DFT results

At the PW91 level, cubic CsPbI3 (Pm-3m) (using the CsPbBr3 cell parameters) shows a hole mass (harmonic mean over directions) of 0.068 m_e.
At the rigid-ion Morse (force field) level, ilmenite-type MgSnO3 (R-3) shows an elastic constant C44 of 53.92 GPa, a Poisson's ratio (Hill average) of 0.301, a longitudinal speed of sound in a polycrystal of 6.607 km/s, a transverse speed of sound in a polycrystal of 3.526 km/s and an elastic Debye temperature of 520.2 K.
At the DFT (PBEsol) level, SnNbH4 (R-3m) shows a formation energy of 0.09 eV/atom.
At the GFN1-xTB (tight binding) level, tetragonal Ga2AlAs3 (P-4m2) ((110) biaxial strain, ε_∥ = +4.5%, ε_⊥ = 0) shows an energy relative to the unstrained cell of 32.81 meV/atom and a mean in-plane stress, positive in tension of 4.610 GPa.
According to r2SCAN+rVV10, monoclinic MoTe2 (ε_biax = +3% in the (001) plane) has a density of states within about 0.4 eV of the Fermi level of 0.359 states/eV per atom, an energy relative to the unstrained cell of 18.30 meV/atom and a mean in-plane stress, positive in tension of 3.823 GPa.
At the MACE-MPA-0 (machine-learned potential) level, orthorhombic Co3NiSi8 (Cmmm) (uniaxially strained by +2% along [010]) shows an energy relative to the unstrained cell of 1.700 meV/atom and a uniaxial stress, positive in tension of 2.092 GPa.
At the PET-OMat-S+D3(BJ) (machine-learned potential) level, rhombohedral In2S3 (R-3m) (ε_biax = +1.5% in the (0001) plane) shows a volume of 22.4 Å³/atom. Measurements on unstrained In2S3 (R-3c) find a volume of 21.83 Å³/atom (diffraction).
At the r2SCAN+D3(BJ) level, trigonal In2Al2N3Sb (P3m1) shows a volume of 16.4 Å³/atom.
At the GW (G₀W₀@PBE) level, orthorhombic BC2N (Pmm2) shows a calculated smallest direct gap of 3.247 eV.
At the r2SCAN meta-GGA level, rhombohedral K4CdNi3F12 (R-3m) shows a largest spin moment on one atom of 1.750 μB.
At the DFT (PBEsol) level, orthorhombic CuVTeSe (Pmm2) shows a density of states within about 0.2 eV of the Fermi level of 0.469 states/eV per atom, a mean Fermi velocity of 2.460 10⁵ m/s, a spin polarisation near the Fermi level of 99.96 % and a largest spin moment on one atom of 1.984 μB.
At the PET-OMat-S (machine-learned potential) level, zinc-blende GaBi (uniaxially strained by -0.8% along [001]) shows a volume of 33.8 Å³/atom.